DFT results

Crystal & Space group & System & experiment & Method & Result \\
\hline
Hg3PbTe4 & Pm-3m & - & - & r²SCAN & unit cell dimension a 6.215 angstrom; calculated density 9.128 g/cm^3; mean nearest-neighbour distance 3.107 angstrom \\
stannite Cu2CdSnTe4 & - & - & a = 6.198, c = 12.256 Å (tetragonal), density = 6.1318 g/cm³ (tetragonal, calculated from lattice parameters, X-ray diffraction) & r²SCAN & unit cell dimension a 6.255 angstrom; c 12.37 angstrom; calculated density 5.959 g/cm^3; mean nearest-neighbour distance 2.645 angstrom; shortest Te–neighbor distance in the first coordination shell 2.585 angstrom; longest Te–X distance (X = first-shell neighbor) 2.841 angstrom \\
TiMoIrO9 & P4mm & - & - & r²SCAN & unit cell dimension a 3.751 angstrom; c 11.77 angstrom; calculated density 4.813 g/cm^3; mean nearest-neighbour distance 1.839 angstrom \\
Ti2Pd2GaSb & Ama2, orthorhombic & 5 GPa & - & r²SCAN & unit cell dimension a 8.471 angstrom; lattice parameter b 8.496 angstrom; c 11.97 angstrom; calculated density 7.710 g/cm^3; mean nearest-neighbour distance 2.544 angstrom; shortest Ti–neighbor distance in the first coordination shell 2.451 angstrom \\
wurtzite indium antimonide & - & - & InSb (F-43m): density = 5.78 g/cm³ (300 K); InSb (P63mc): a = 4.571, c = 7.522 Å (nanostructure, X-ray diffraction) & r²SCAN & unit cell dimension a 4.623 angstrom; c 7.609 angstrom; calculated density 5.578 g/cm^3; mean nearest-neighbour distance 2.836 angstrom \\
Cs2MoI3Br3 & P-3m1, trigonal & ε_biax = -1% in the (0001) plane & - & r²SCAN & unit cell dimension a 7.833 angstrom; c 13.14 angstrom; calculated density 4.673 g/cm^3; mean nearest-neighbour distance 2.928 angstrom; shortest I–neighbor distance in the first coordination shell 2.762 angstrom; longest I–X distance (X = first-shell neighbor) 2.762 angstrom \\
In6AlP3As4 & R3m, rhombohedral & 1 GPa & - & r²SCAN & unit cell dimension a 3.877 angstrom; c 67.88 angstrom; calculated density 6.248 g/cm^3; mean nearest-neighbour distance 2.735 angstrom; shortest As–neighbor distance in the first coordination shell 2.791 angstrom; longest As–X distance (X = first-shell neighbor) 2.834 angstrom \\
AgCu3Zn4 & P4/mmm & -1.5% uniaxial strain along [001] & - & r²SCAN & unit cell dimension a 3.998 angstrom; c 6.613 angstrom; calculated density 8.799 g/cm^3; mean nearest-neighbour distance 2.563 angstrom; longest Ag–X distance (X = first-shell neighbor) 2.827 angstrom \\
Y7LuC3N & R3m, rhombohedral & 4.5 GPa & - & r²SCAN & unit cell dimension a 7.034 angstrom; c 17.63 angstrom; calculated density 5.589 g/cm^3; mean nearest-neighbour distance 2.415 angstrom; shortest C–neighbor distance in the first coordination shell 2.388 angstrom; longest C–X distance (X = first-shell neighbor) 2.455 angstrom \\
NbRh8 & I4/mmm, tetragonal & - & - & r²SCAN & unit cell dimension a 8.149 angstrom; c 3.835 angstrom; calculated density 11.95 g/cm^3; mean nearest-neighbour distance 2.699 angstrom \\
Co8P8Te5Se3 & P1, triclinic & - & - & HSE & unit cell dimension a 5.714 angstrom; lattice parameter b 5.819 angstrom; c 11.46 angstrom; calculated density 6.944 g/cm^3; mean nearest-neighbour distance 2.289 angstrom; shortest Se–neighbor distance in the first coordination shell 2.347 angstrom \\
InNbS3 & P2_1/m, monoclinic & ε_biax = -0.5% in the (100) plane & - & r2SCAN+D3(BJ) & unit cell dimension a 7.722 angstrom; lattice parameter b 3.335 angstrom; c 8.061 angstrom; calculated density 5.197 g/cm^3; mean nearest-neighbour distance 2.616 angstrom; shortest Nb–neighbor distance in the first coordination shell 2.527 angstrom \\